First-principles data

## Zn2ZrO4 in R-3m, No. 166
r2SCAN results
heat of formation: -2.38 eV atom⁻¹

## Cu2TiO4 in C2/c
r²SCAN+U+rVV10 results
ρ_calc: 5.15 g cm⁻³
E_compound − E_competing phases: 54 meV atom⁻¹

## NiSe4 in P1
r²SCAN+rVV10 results
calculated bandgap energy: 0.00 eV

## Cu7O4(AsO4)F4 in Fdd2
r2SCAN results
heat of formation: -1.12 eV atom⁻¹

## NiFe2O4 in Pmma, No. 51
r²SCAN+U results
maximum local magnetic moment: 3.87 μB
net magnetization: 0.00 T
magnetic energy difference ΔE = E_other − E_FM (lowest-energy other order): -200 meV per magnetic atom
experiment: NiFe2O4 (inverse spinel, Fd-3m): ordered moment = 4.73 μB (for Fe, octahedral B site, neutron diffraction); NiFe2O4 (spinel, Fd-3m): saturation magnetisation = 0.339 T (298 K)

## TiV2N3 in P-3m1, No. 164, (01-13) surface
r2SCAN results
γ_surf: 1.78 J m⁻²

## AgScMoO5 in Cmce, No. 64
r2SCAN results
ρ_calc: 4.10 g cm⁻³
E_compound − E_competing phases: 43 meV atom⁻¹
cohesive energy of the solid: 5.63 eV atom⁻¹

## Be3Al2C3 in R-3m, No. 166
diffusion Monte Carlo on cohesion (with LDA's fixed nodes, against r²SCAN) results
cohesive energy correction ΔE_coh from diffusion quantum Monte Carlo: -0.19 eV atom⁻¹

## Mn3FeSi6 in Pcc2, No. 27, double counting: fixed, bands: pbesol, kelvin: 600
PBEsol+DMFT at 600 K with a fixed double counting, paramagnetic results
energy gap from paramagnetic DMFT: 0.0 eV
largest screened local moment along one axis from paramagnetic DMFT: 1.83 μB
largest instantaneous local magnetic moment along one axis from DMFT: 2.43 μB

## Mn2NbSi in Fm-3m, No. 225
r²SCAN+rVV10 results
remark: the magnetic order is undecided
net magnetization: 0.25 Bohr magnetons per atom

## ZrTiO4 in P2/c, No. 13
r2SCAN results
ρ_calc: 5.30 g cm⁻³
E_compound − E_competing phases: 5 meV atom⁻¹
cohesive energy of the solid: 7.15 eV atom⁻¹
experiment: ZrTiO4 (orthorhombic, Pbcn): density = 5.06 g/cm³

## Ag2CuSO3F4 in P1, start: HSE06
spin-polarised G0W0@HSE06 (with r²SCAN+U's spin-orbit coupling added) results
fundamental gap from one-shot GW on top of HSE06 including spin–orbit effects: 5.42 eV
conduction band edge spin splitting (HSE06+G0W0 with SOC): 0.00 eV
E(lowest empty d) − E_CBM (G₀W₀/HSE06 + SOC): 0.48 eV

## CsCuHfS3 in Pnma, No. 62, (1 0 0) surface
r2SCAN results
ionisation energy: 1.21 eV

## Nb5As4 in I4/m
PBEsol results
heat of formation: -0.66 eV atom⁻¹

## BeTiN2 in P-4m2, No. 115
r²SCAN+rVV10 results
bulk modulus K: 192 GPa

## NiVF4 in P-42_1m, No. 113
r²SCAN+U results
average volume per atom: 11.8 Å3/atom

## Fe5Si2B in I4/mcm, No. 140
r2SCAN results
heat of formation: -0.22 eV atom⁻¹

## MnAl8B18 in R-3m, No. 166
r2SCAN results
remark: the magnetic order is undecided
net magnetization: 0.14 Bohr magnetons per atom

## CoNbF6 in Pc, No. 7
r²SCAN+U results
average volume per atom: 14.3 Å3/atom

## SrLa2Re4O12 in Pm, No. 6
HSE06 results
ρ_calc: 8.89 g cm⁻³
E_compound − E_competing phases: 96 meV atom⁻¹

## Ba2PdHfO6 in Fm-3m, No. 225
G0W0 with the Bethe-Salpeter equation (from r²SCAN) results
calculated G0W0+BSE optical gap: 2.29 eV
lowest direct exciton energy (G0W0+BSE): 2.29 eV
binding energy E_b of the lowest singlet exciton (G₀W₀ bands): 0.68 eV

## CaTi2O4 in Cmcm, No. 63
HSE06 results
calculated bandgap energy: 2.02 eV

## Nb15Al3Sn2 in P2/m, No. 10
r2SCAN results
heat of formation: -0.20 eV atom⁻¹

## Ir2WO6 in P2/c, No. 13, (0 3 2) surface
r2SCAN results
γ_surf: 1.74 J m⁻²

## Mg3ScAlN4 in P6_3mc, No. 186
r2SCAN results
ρ_calc: 3.01 g cm⁻³
E_compound − E_competing phases: 318 meV atom⁻¹
cohesive energy of the solid: 4.59 eV atom⁻¹

## PbSnSe3 in Pnma, No. 62
r²SCAN+rVV10 results
modulus of rigidity (G): 18 GPa
E: 44 GPa

## tetragonal AgInS2
r²SCAN+rVV10 results
average volume per atom: 24.2 Å3/atom
experiment: volume = 24.16 Å³/atom (diffraction)

## YFeC in Pnma, No. 62
r2SCAN results
ρ_calc: 5.85 g cm⁻³
cohesive energy of the solid: 5.60 eV atom⁻¹
DOS(E_F): 0.044 per eV per atom

## MoO in P-1, No. 2
r2SCAN results
heat of formation: -1.51 eV atom⁻¹

## Ta3Al3Bi4 in C2/m, No. 12
r²SCAN+rVV10 results
ρ_calc: 10.09 g cm⁻³
E_compound − E_competing phases: 104 meV atom⁻¹
cohesive energy of the solid: 4.73 eV atom⁻¹
DOS(E_F): 0.38 per eV per atom

## Ni2SeS in P4/nmm, No. 129
r²SCAN+rVV10 results
heat of formation: -0.29 eV atom⁻¹

## NiSc2O5 in Cmcm, No. 63
r²SCAN+U results
remark: the magnetic order is undecided
maximum local magnetic moment: 0.49 μB
net magnetization: 0.00 T
unsigned degree of spin polarisation at E_F: 97 %
magnetic energy difference ΔE = E_other − E_FM (lowest-energy other order): 0.0 meV per magnetic atom